Calculated properties

* CuAu-type In0.5Ga0.5P: PET-MAD-S 1.6 (machine-learned potential) (remark: without LO-TO splitting) highest Γ-point phonon frequency 341 cm⁻¹ [experiment: In0.5Ga0.5P (alloy, F-43m): highest zone-centre phonon 372 cm⁻¹ (infrared transmission)]
* Ru-Ni compound RuNi (P4/mmm), -1.5% uniaxial strain along [100]: LDA (remark: without LO-TO splitting) highest Γ-point phonon frequency 249 cm⁻¹
* ordered In0.5Ga0.5Sb (P3m1), -1% biaxial strain in the (0001) plane: PET-OMat-S+D3(BJ) (machine-learned potential) (remark: without LO-TO splitting) highest Γ-point phonon frequency 208 cm⁻¹
* YScGaN3 (P3m1): PBEsol (remark: without LO-TO splitting) highest Γ-point phonon frequency 612 cm⁻¹